## MgCuO2 (space group P-6m2)
PBEsol results
theoretical density: 4.577 g/cm³
mean nearest-neighbour distance: 2.011 Å
unit-cell edge length a: 3.484 Å
lattice parameter c: 4.136 Å
average distance from the Cu site to its 4 nearest neighbors: 2.026 Å

## Ag3Ni (space group Pm-3m)
PBEsol results
theoretical density: 10.54 g/cm³
mean nearest-neighbour distance: 2.771 Å
unit-cell edge length a: 3.919 Å
average distance from the Ag site to its 12 nearest neighbors: 2.771 Å

## rock-salt ScAs (space group Fm-3m)
PBEsol results
theoretical density: 5.027 g/cm³
mean nearest-neighbour distance: 2.705 Å
unit-cell edge length a: 5.411 Å
average distance from the As site to its 6 nearest neighbors: 2.705 Å
lab value: a = 5.464 Å (rock salt (NaCl-type), 300 K, powder XRD)

## Sr2HfFeO6 (space group Fm-3m), +1.6% biaxial strain in the (001) plane
r2SCAN results
theoretical density: 6.715 g/cm³
mean nearest-neighbour distance: 2.110 Å
minimum first-shell distance around Fe: 1.893 Å
maximum first-shell Fe–neighbour separation r_max: 1.945 Å
strain perpendicular to the (001) plane: 0.407 %

## ordered Hf0.25Zr0.75Se2 (space group Pmm2)
PBEsol results
theoretical density: 6.470 g/cm³
mean nearest-neighbour distance: 2.664 Å
unit-cell edge length a: 4.587 Å
lattice parameter b: 9.162 Å
lattice parameter c: 6.620 Å
average first-shell bond length around the Se site: 2.946 Å

## CsCl-type CaTl (space group Pm-3m)
PBEsol results
theoretical density: 7.295 g/cm³
mean nearest-neighbour distance: 3.306 Å
unit-cell edge length a: 3.818 Å
average distance from the Ca site to its 8 nearest neighbors: 3.306 Å
lab value: a = 3.858 Å (CsCl type (B2))

## BaSrTa2O6 (space group P4/mmm)
PBEsol results
theoretical density: 8.519 g/cm³
mean nearest-neighbour distance: 2.184 Å
unit-cell edge length a: 4.058 Å
lattice parameter c: 8.081 Å
average distance from the Ta site to its 6 nearest neighbors: 2.026 Å

## BaSrZrHfO6 (space group F-43m)
r2SCAN results
theoretical density: 6.825 g/cm³
mean nearest-neighbour distance: 2.244 Å
unit-cell edge length a: 8.315 Å
average distance from the Hf site to its 6 nearest neighbors: 2.067 Å

## BeHg3O4 (space group I-42m)
PBEsol results
theoretical density: 10.03 g/cm³
mean nearest-neighbour distance: 1.883 Å
unit-cell edge length a: 4.843 Å
lattice parameter c: 9.528 Å
average distance from the Hg site to its 4 nearest neighbors: 2.267 Å

## Pb3Be3S2Se4 (space group P4mm)
r2SCAN results
theoretical density: 6.059 g/cm³
mean nearest-neighbour distance: 2.318 Å
unit-cell edge length a: 4.054 Å
lattice parameter c: 17.15 Å
average distance from the Be site to its 6 nearest neighbors: 2.693 Å

## Hf6AlSiC4 (space group P-6m2)
PBEsol results
theoretical density: 11.06 g/cm³
mean nearest-neighbour distance: 2.358 Å
unit-cell edge length a: 3.272 Å
lattice parameter c: 19.02 Å
average first-shell bond length around the Hf site: 2.282 Å

## TaReS2Te2 (space group P-6m2)
PBE+D3(BJ) results
theoretical density: 9.018 g/cm³
mean nearest-neighbour distance: 2.598 Å
unit-cell edge length a: 3.373 Å
lattice parameter c: 12.83 Å
average distance from the Ta site to its 6 nearest neighbors: 2.784 Å

## ordered MgS0.5Te0.5 (space group R3m)
PBE results
theoretical density: 3.052 g/cm³
mean nearest-neighbour distance: 2.557 Å
unit-cell edge length a: 4.297 Å
lattice parameter c: 21.26 Å
average distance from the Mg site to its 4 nearest neighbors: 2.648 Å

## Mg2PbSe2S (space group Cmc21)
r2SCAN results
theoretical density: 4.326 g/cm³
mean nearest-neighbour distance: 2.529 Å
unit-cell edge length a: 12.75 Å
lattice parameter b: 8.045 Å
lattice parameter c: 6.675 Å
average distance from the Pb site to its 4 nearest neighbors: 2.934 Å

## Ce2HfO6 (space group P-3m1)
PBEsol results
theoretical density: 8.305 g/cm³
unit-cell edge length a: 3.755 Å
lattice parameter c: 9.085 Å
average distance from the Hf site to its 8 nearest neighbors: 2.224 Å

## K2NiF4-type Rb2ZnF4
PBEsol results
theoretical density: 4.471 g/cm³
mean nearest-neighbour distance: 2.252 Å
unit-cell edge length a: 4.135 Å
lattice parameter c: 13.57 Å
average distance from the Zn site to its 6 nearest neighbors: 2.049 Å
lab value: a = 4.104, c = 13.28 Å (K2NiF4 type)

## Mg2Hg2Se3Te (space group Cm)
PBE results
theoretical density: 5.567 g/cm³
mean nearest-neighbour distance: 2.657 Å
unit-cell edge length a: 14.67 Å
lattice parameter b: 4.444 Å
lattice parameter c: 7.578 Å
angle between the a and c axes of the conventional cell: 100.5 degrees

## Zr2Rh4AlBi (space group R-3m)
r2SCAN results
theoretical density: 10.08 g/cm³
mean nearest-neighbour distance: 2.643 Å
unit-cell edge length a: 4.484 Å
lattice parameter c: 23.55 Å
average distance from the Bi site to its 14 nearest neighbors: 3.128 Å

## Pt4GeSi3 (space group R3m)
PBEsol results
theoretical density: 12.96 g/cm³
mean nearest-neighbour distance: 2.493 Å
unit-cell edge length a: 6.957 Å
lattice parameter c: 8.594 Å
average distance from the Pt site to its 13 nearest neighbors: 2.938 Å

## KNaVF6 (space group F-43m), -1% biaxial strain in the (001) plane
PBEsol results
theoretical density: 2.752 g/cm³
mean nearest-neighbour distance: 2.007 Å
minimum first-shell distance around Na: 2.223 Å
maximum first-shell Na–neighbour separation r_max: 2.276 Å
strain perpendicular to the (001) plane: 0.469 %

## MgO
PBEsol results
theoretical density: 3.567 g/cm³
mean nearest-neighbour distance: 2.109 Å
unit-cell edge length a: 4.218 Å
average distance from the O site to its 6 nearest neighbors: 2.109 Å
lab value: density = 3.58 g/cm³ (magnesia), a = 4.2 Å (fcc)

## CaZn3O4 (space group Pm)
PBE results
theoretical density: 4.604 g/cm³
mean nearest-neighbour distance: 2.013 Å
unit-cell edge length a: 5.378 Å
lattice parameter b: 3.410 Å
lattice parameter c: 5.905 Å
angle between the a and c axes of the conventional cell: 90.67 degrees

## SnSi2 (space group P3m1)
PBE results
theoretical density: 3.828 g/cm³
mean nearest-neighbour distance: 2.489 Å
unit-cell edge length a: 4.146 Å
lattice parameter c: 10.19 Å
average distance from the Sn site to its 4 nearest neighbors: 2.585 Å

## Al6N2As3Sb (space group P3m1)
LDA results
theoretical density: 3.976 g/cm³
mean nearest-neighbour distance: 2.177 Å
unit-cell edge length a: 3.717 Å
lattice parameter c: 18.73 Å